According to DFT-r2SCAN, C<sub>13</sub>H<sub>9</sub>N<sub>3</sub>O<sub>4</sub>Se (P-1, #2) has an E<sub>g</sub> (r2SCAN, no SOC) of 2.34 eV.
At the DFT-r2SCAN level, ThCaN<sub>2</sub> (I4<sub>1</sub>/amd, #141) shows an E<sub>g</sub> (r2SCAN, no SOC) of 1.28 eV.
At the DFT-r2SCAN level, Ca<sub>5</sub>N<sub>2</sub>Se<sub>2</sub> (C2/m, #12) shows an E<sub>g</sub> (r2SCAN, no SOC) of 1.68 eV.
At the DFT-r2SCAN level, Rb<sub>2</sub>SbO<sub>6</sub>H<sub>5</sub> (P-1, #2) shows an E<sub>g</sub> (r2SCAN, no SOC) of 3.85 eV.
At the DFT-r2SCAN level, BaLiCsBr<sub>4</sub> (P2<sub>1</sub>/m, #11) shows an E<sub>g</sub> (r2SCAN, no SOC) of 4.88 eV.
At the DFT-r2SCAN level, TiSe<sub>2</sub>O<sub>6</sub> (P2<sub>1</sub>/c, #14) shows an E<sub>g</sub> (r2SCAN, no SOC) of 2.93 eV.
At the DFT-r2SCAN level, t-CPPD (Ca<sub>2</sub>P<sub>2</sub>O<sub>7</sub>·2H<sub>2</sub>O) shows an E<sub>g</sub> (r2SCAN, no SOC) of 5.88 eV.
According to DFT-r2SCAN, SnZnK<sub>2</sub>Se<sub>4</sub> (I-42m, #121) has an E<sub>g</sub> (r2SCAN, no SOC) of 2.17 eV.
At the DFT-r2SCAN level, CuYSrSe<sub>3</sub> (Cmcm, #63) shows an E<sub>g</sub> (r2SCAN, no SOC) of 1.37 eV.
According to DFT-r2SCAN, Cs2VSe2S (C2/m) has an E<sub>g</sub> (r2SCAN, no SOC) of 0.92 eV.
According to DFT-r2SCAN, C<sub>6</sub>H<sub>9</sub>N<sub>3</sub>O<sub>5</sub> (P-1, #2) has an E<sub>g</sub> (r2SCAN, no SOC) of 3.09 eV.
At the DFT-r2SCAN level, PbCdB<sub>2</sub>O<sub>6</sub> (R-3, #148) shows an E<sub>g</sub> (r2SCAN, no SOC) of 1.78 eV.
At the DFT-r2SCAN level, NbBaNaSe<sub>4</sub> (P2<sub>1</sub>/m, #11) shows an E<sub>g</sub> (r2SCAN, no SOC) of 1.74 eV.
According to DFT-r2SCAN, NbBiF<sub>10</sub> (P-1, #2) has an E<sub>g</sub> (r2SCAN, no SOC) of 3.50 eV.
According to DFT-r2SCAN, BaB<sub>4</sub>S<sub>7</sub> (Pmn2<sub>1</sub>, #31) has an E<sub>g</sub> (r2SCAN, no SOC) of 3.16 eV.
According to DFT-r2SCAN, FrICl2 (R-3m) has an E<sub>g</sub> (r2SCAN, no SOC) of 2.50 eV.
At the DFT-r2SCAN level, CuBiP<sub>2</sub>Se<sub>6</sub> (R-3, #148) shows an E<sub>g</sub> (r2SCAN, no SOC) of 1.46 eV. In experiments on CuBiP2Se6 (P-31c), the band gap is 1.2 eV (powder, 295 K, diffuse reflectance).
According to DFT-r2SCAN, BaGe2 (Pnma) has an E<sub>g</sub> (r2SCAN, no SOC) of 0.81 eV. In experiments on BaGe2 (Pnma), the band gap is 1.0 eV (orthorhombic).
According to DFT-r2SCAN, ThHgTl<sub>2</sub>Br<sub>6</sub> (R3, #146) has an E<sub>g</sub> (r2SCAN, no SOC) of 3.57 eV.
According to DFT-r2SCAN, C<sub>9</sub>H<sub>13</sub>ClN<sub>2</sub>O<sub>5</sub> (P-1, #2) has an E<sub>g</sub> (r2SCAN, no SOC) of 3.05 eV.
At the DFT-r2SCAN level, GaRbO<sub>2</sub> (Pbca, #61) shows an E<sub>g</sub> (r2SCAN, no SOC) of 3.83 eV.
According to DFT-r2SCAN, C<sub>2</sub>H<sub>4</sub>K<sub>2</sub>N<sub>2</sub>O<sub>5</sub> (P2<sub>1</sub>/c, #14) has an E<sub>g</sub> (r2SCAN, no SOC) of 3.45 eV.
According to DFT-r2SCAN, NaHIBr (Cm, #8) has an E<sub>g</sub> (r2SCAN, no SOC) of 4.22 eV.
According to DFT-r2SCAN, BaK<sub>2</sub>S<sub>12</sub>O<sub>12</sub> (P2/c, #13) has an E<sub>g</sub> (r2SCAN, no SOC) of 3.08 eV.
According to DFT-r2SCAN, ScRaAtO<sub>6</sub> (P312, #149) has an E<sub>g</sub> (r2SCAN, no SOC) of 1.53 eV.
At the DFT-r2SCAN level, Be<sub>2</sub>YRbF<sub>8</sub> (C2/m, #12) shows an E<sub>g</sub> (r2SCAN, no SOC) of 7.51 eV.
At the DFT-r2SCAN level, PbAg<sub>2</sub>SrBr<sub>6</sub> (R-3, #148) shows an E<sub>g</sub> (r2SCAN, no SOC) of 3.36 eV.
At the DFT-r2SCAN level, PbGa2I6 (R3) shows an E<sub>g</sub> (r2SCAN, no SOC) of 2.45 eV.
According to DFT-r2SCAN, NaLiHg2F6 (R-3) has an E<sub>g</sub> (r2SCAN, no SOC) of 2.61 eV.
According to DFT-r2SCAN, C<sub>9</sub>H<sub>5</sub>N<sub>3</sub> (P2<sub>1</sub>/c, #14) has an E<sub>g</sub> (r2SCAN, no SOC) of 2.45 eV.
According to DFT-r2SCAN, AsPO<sub>4</sub> (P2<sub>1</sub>/m, #11) has an E<sub>g</sub> (r2SCAN, no SOC) of 5.18 eV.
At the DFT-r2SCAN level, CF-type Al<sub>2</sub>CaO<sub>4</sub> shows an E<sub>g</sub> (r2SCAN, no SOC) of 5.47 eV.